First-principles data

Calculations on Li3BeCd2P3 (space group Cc) with HSE06 yield a computed least direct gap of 2.19 eV.
Calculations on Li2MgS2 (space group #31) with r2SCAN yield a computed least direct gap of 3.91 eV.
With HSEsol, we obtain for Cs2MgBr4 (space group #11) a computed least direct gap of 5.19 eV, a density of 3.62 g/cm³ and an energy above competing phases of 28 meV/atom.
With HSE06, we obtain for AlBN2 (space group #122) a computed least direct gap of 4.17 eV.
With r²SCAN+rVV10, we obtain for KBF2(OH)2 (space group #43) a computed least direct gap of 6.24 eV.
In experiments on LuBO3 (phase not stated), the density is 6.9 g/cm³. With HSE06, we obtain for calcite lutetium borate (space group #167) a computed least direct gap of 7.28 eV, a density of 6.83 g/cm³ and an energy above competing phases of 18 meV/atom.
Experimentally, SnO2 (P42/mnm) has a band gap of 3.6 eV (300 K, optical). Experimentally, SnO2 (tetragonal, P42/mnm) has a density of 7 g/cm³. With r²SCANh, we obtain for SnO2 (tin dioxide) (space group #162) a computed least direct gap of 2.51 eV and a density of 7.11 g/cm³.
Calculations on Rb3Sc3Sn2Se10 (space group C2/m) with HSE06 yield a computed least direct gap of 1.25 eV.
With r²SCAN+U+rVV10, we obtain for VReCl6 (space group P-31c) a computed least direct gap of 1.31 eV.
Calculations on KNaSeF6 (space group #11) with HSE06 yield a computed least direct gap of 5.91 eV.
With r2SCAN, we obtain for Cs2ZnSi (space group #63) a computed least direct gap of 0.79 eV.
With r2SCAN, we obtain for Ca4Fe2Al2O11 (space group I4/m) a computed least direct gap of 1.65 eV.
With HSE06, we obtain for TaBr2F2 (space group #64) a computed least direct gap of 1.92 eV.
Experimentally, CsAuI3 (I4/mmm) has an optical gap of 1.31 eV (distorted perovskite, optical reflectivity). Calculations on tetragonal CsAuI3 with PBE yield a computed least direct gap of 0.78 eV.
With HSE06, we obtain for PbThF6 (space group #141) a computed least direct gap of 6.82 eV.
Calculations on K2Pb2TeSe2 (space group #15) with PBEsol yield a computed least direct gap of 0.98 eV.
With r2SCAN, we obtain for Na2ZnGeO4 (space group Pc) a computed least direct gap of 3.42 eV.
With r²SCAN+U, we obtain for CoMn2O4 (cobalt manganite) (space group #141) a computed least direct gap of 1.43 eV.
As measured, NaReO4 (I41/a) has a density of 5.39 g/cm³ (298 K). With HSE06, we obtain for NaReO4 (sodium perrhenate) (space group #62) a computed least direct gap of 6.20 eV, a computed band gap with spin-orbit coupling of 6.17 eV, a density of 4.27 g/cm³ and an energy above competing phases of -201 meV/atom.
With r²SCAN+rVV10, we obtain for GaSbO4 (space group Pnc2) a computed least direct gap of 2.18 eV.
With HSE06, we obtain for IrSCl3 (space group C2) a computed least direct gap of 3.24 eV.
With HSE06, we obtain for ErZnF5 (space group #15) (remark: 4f levels left out) a computed least direct gap of 7.04 eV.
In experiments on ZnTa2O6 (Pbcn), the band gap is 4.36 eV. Calculations on ZnTa2O6 (space group P21/c) with HSE06 yield a computed least direct gap of 4.65 eV.
With PBE, we obtain for MnCl2 (manganese(II) chloride) (space group #8) a computed least direct gap of 1.86 eV.